Computed values

We ran RPBE on hexagonal-diamond Ge(112̄0) surface in P6₃/mmc (16.2 Å film, hydrogen-capped) and found that its CBM depth below vacuum is 3.47 eV.
When α-quartz GeO₂(0001) surface in P3₂21 (9.5 Å film) is calculated with WC, the CBM depth below vacuum is 4.57 eV.
When the (100) surface of InCu3O2 in P2 (4.5 Å film) is calculated with DFT-LDA, the CBM depth below vacuum is 5.09 eV.
We ran SCAN on CSi(112̄0) surface in P6̄m2 (10.8 Å film) and found that its CBM depth below vacuum is 4.41 eV. In the lab, CSi (4H, P63mc) shows an electron affinity of 3.8 eV (approximate value).
When a neutral O vacancy (3-fold site) in a sheet of PdSeO3 (20-atom cell) is calculated with DFT-LDA (remark: doubtful), the CBM depth below vacuum is 5.14 eV.
We ran PBE0@PBE on a two-dimensional (2D) nanosheet of α-MoO₃ in Pnma (1 layer) and found that its CBM depth below vacuum is 6.03 eV. In the lab, MoO3 (Pnma) shows an electron affinity of 6.4 eV.
We ran HSE03 on a sheet of BiSbSe2Te in R3m (3 layers) (remark: doubtful: the run may have ended in a false, metastable or unconverged electronic or spin state) and found that its CBM depth below vacuum is 4.85 eV.
When monoclinic Ga₂O₃(100) surface (6.1 Å film) is calculated with PBE0@PBE, the CBM depth below vacuum is 4.34 eV. Measurements on it find an electron affinity of 4 eV (single crystal, (100) face, photoemission spectroscopy).
When ilmenite NaO₃Sb(112̄0) surface in R3̄ (10.7 Å film) is calculated with GGA-PBEsol, the CBM depth below vacuum is 4.91 eV.
We ran GGA-PBEsol on the (010) surface of α-CsSO2F in Pnma (9.5 Å film) and found that its CBM depth below vacuum is 2.29 eV.
We ran GGA-PBEsol on GeSi₃Sn₂(100) surface in Imm2 (6.2 Å film, hydrogen-capped) and found that its CBM depth below vacuum is 3.61 eV.
We ran HSE06 hybrid DFT on a sheet of CrSiTe3 (remark: doubtful: the step to a band edge, which was taken from another method's bands, may not hold here) and found that its CBM depth below vacuum is 4.23 eV.
We ran PBE0@PBE on the (010) surface of Cd2HgSTe2 in Imm2 (4.5 Å film) and found that its CBM depth below vacuum is 3.19 eV.
When the (110) surface of HfZrO4 in I41/a (3.6 Å film) is calculated with GGA-PBE, the CBM depth below vacuum is 2.25 eV.
When AlO₄Ta(100) surface in C2/m (11.6 Å film) is calculated with r2SCAN meta-GGA, the CBM depth below vacuum is 3.48 eV.
We ran GGA-PBEsol on the (10-10) surface of KAgBr2 in P-3m1 (14.7 Å film) and found that its CBM depth below vacuum is 3.34 eV.
When AgInSTe(112̄0) surface in R3m (4.0 Å film) is calculated with GGA-PBE, the CBM depth below vacuum is 3.23 eV.
We ran GGA-PBEsol on the (001) surface of galena (PbS) in Fm-3m (15.1 Å film) and found that its CBM depth below vacuum is 3.71 eV. As measured, PbS (Fm-3m) has an electron affinity of 4.6 eV (300 K).
When PbSe₂Sn(112̄0) surface in R3̄m (4.3 Å film) is calculated with r2SCAN meta-GGA, the CBM depth below vacuum is 3.30 eV.
We ran r2SCAN meta-GGA on AsGa₃PSb(112̄0) surface in P3m1 (8.0 Å film) and found that its CBM depth below vacuum is 4.01 eV.
When tetragonal rutile O₂Sn(001) surface (6.5 Å film) is calculated with revPBE+D3(BJ), the CBM depth below vacuum is 6.26 eV. As measured, O2Sn (P42/mnm) has an electron affinity of 4.8 eV.
When ordered ZnS₀.₂₅Se₀.₂₅Te₀.₅(010) surface in Cm (6.3 Å film) is calculated with GGA-PBE, the CBM depth below vacuum is 3.59 eV.
We ran HSE06 hybrid DFT on AsIMg₂(112̄0) surface in R3m (4.4 Å film) and found that its CBM depth below vacuum is 3.12 eV.
We ran GGA-PBEsol on the (010) surface of YNbO4 in P2/c (10.8 Å film) and found that its CBM depth below vacuum is 3.88 eV.
When BaSe₂(010) surface in C2/c (4.8 Å film) is calculated with GGA-PBE, the CBM depth below vacuum is 3.89 eV.
We ran GGA-PBE on AgKO₃Si(001) surface in C2/c (10.0 Å film) and found that its CBM depth below vacuum is 1.54 eV.
We ran GGA-PBE on a two-dimensional (2D) nanosheet of HfSSe in P3m1 (3 layers) and found that its CBM depth below vacuum is 5.16 eV.
When a two-dimensional (2D) nanosheet of Mo₂S₆W in Cm (1 layer) is calculated with PBE+D3(BJ), the CBM depth below vacuum is 4.06 eV.
When a two-dimensional (2D) nanosheet of ordered MoS₁.₅Te₀.₅ in Cm (1 layer) is calculated with DFT-LDA, the CBM depth below vacuum is 4.20 eV.
We ran WC on BaH₂(100) surface in Pnma (6.6 Å film) and found that its CBM depth below vacuum is 2.12 eV.
When the (010) surface of orthorhombic MgGeN2 in Pna21 (16.6 Å film) is calculated with PBE0@PBE, the CBM depth below vacuum is 2.52 eV.
We ran LAK on the (001) surface of ScInN2 in I41/amd (9.1 Å film) and found that its CBM depth below vacuum is 3.18 eV.